DFT results

Ba8Ir4AlGa3 (R3m) / HSE12s / computed bandgap energy: 0.0 eV
Pb4SnS4Se (Imm2), (010) surface, 11.8 Å film / HSE06 / computed bandgap energy: 1.7 eV
MoAs2 (Cmc21) / MS1 / computed bandgap energy: 0.0 eV; vs measured: MoAs2 (C2/m): band gap = 0 eV (a metal, no gap)
Sc8Ni6InSn (P2/m) / HSEsol+SOC / computed bandgap energy: 0.0 eV
Sc3Zn4Al2(010) surface (C2/m), 4.3 Å film / HSE06 / computed bandgap energy: 0.0 eV
ZrPd4Al3(10-10) surface (R-3m), 6.3 Å film / HSE06 / computed bandgap energy: 0.0 eV
ScAlGe(100) surface (P4/nmm), 15.4 Å film / r2SCAN / computed bandgap energy: 0.0 eV
In2S3 (Cm), sheet, 3 layers / LDA / computed bandgap energy: 1.1 eV; vs measured: bulk In2S3 (β, I41/amd): band gap = 2.1 eV (indirect)
ZnHg3Te4 (P-43m) / TASK / computed bandgap energy: 0.3 eV
Zr2CuZn6, (0001) film, about 11 Å thick (on the ordered crystal's own axes) / N12 / computed bandgap energy: 0.0 eV
Ag2GeTe3 (Cmc21) / HISS / computed bandgap energy: 1.0 eV; vs measured: Ag2GeTe3 (phase not stated): band gap = 0.25 eV (thermal gap, transport)
CoNiSn4(11-20) surface (R-3m), 6.5 Å film / HSE06 / computed bandgap energy: 0.0 eV
Cd5S3Te2(11-20) surface (R3m), 6.4 Å film / HISS / computed bandgap energy: 2.7 eV; vs measured: CdS0.6Te0.4 (alloy): optical gap = 1.54 eV (film, direct allowed transition, Tauc plot)
CoAu2AgIn (P3m1) / PBEsol / computed bandgap energy: 0.0 eV
Nb(001) surface (Cccm), 14.4 Å film / HSE06 / computed bandgap energy: 0.0 eV; vs measured: bulk Nb (phase not stated): band gap = 0 eV (a metal, no gap)
ZrTiPdIn(110) surface (P4mm), 6.4 Å film / HSE06 / computed bandgap energy: 0.0 eV
Au3Cu (P63/mmc), (10-10) surface, 9.7 Å film / HSE06 / computed bandgap energy: 0.0 eV; vs measured: bulk Au3Cu (ordered L1_2, Pm-3m): band gap = 0 eV (metallic, no gap)
ScGaO3 (C2/c) / HISS / computed bandgap energy: 6.3 eV
Ni2InGa2(0001) surface (P-3m1), 9.7 Å film / HSE06 / computed bandgap energy: 0.0 eV
Sc2TaV5Ru8 (I4/mmm) / PBEsol / computed bandgap energy: 0.0 eV
CaPd2Sb(100) surface (Pnma), 11.3 Å film / LDA / computed bandgap energy: 0.0 eV
Hf2CN4 (P-3m1), (10-11) surface, 5.7 Å film / HSE06 / computed bandgap energy: 3.9 eV
CaRhZn (Pnma) / HSE06 / computed bandgap energy: 0.0 eV
Au4Cu (I4/mmm), (001) surface, 9.7 Å film / rev-vdW-DF2 / computed bandgap energy: 0.0 eV
Sr2AgGa(110) surface (P4/mmm), 5.4 Å film / HSE06 / computed bandgap energy: 0.0 eV
L10 FeNi(110) surface (P4/mmm), 7.0 Å film / PBEsol+SOC / computed bandgap energy: 0.0 eV
Pd2Te(001) surface (I4/mmm), 12.3 Å film / HSE06 / computed bandgap energy: 0.0 eV
Ti2TaNbC3 (R3m) / HSE06 / computed bandgap energy: 0.0 eV
PbI2 (P3m1), sheet, 3 layers / HSE06 / computed bandgap energy: 3.1 eV; vs measured: PbI2 (R-3m): band gap = 2.98 eV (film, 1 layer, scanning tunnelling spectroscopy)
Rh6NiAl5(010) surface (Cmmm), 12.6 Å film / PBEsol+DMFT / computed bandgap energy: 0.0 eV
ScBi2S4Cl(010) surface (C2/m), 3.9 Å film / PBEsol / computed bandgap energy: 2.3 eV
Ba3Al2GeSi(100) surface (Imm2), 10.7 Å film / PBEsol / computed bandgap energy: 0.0 eV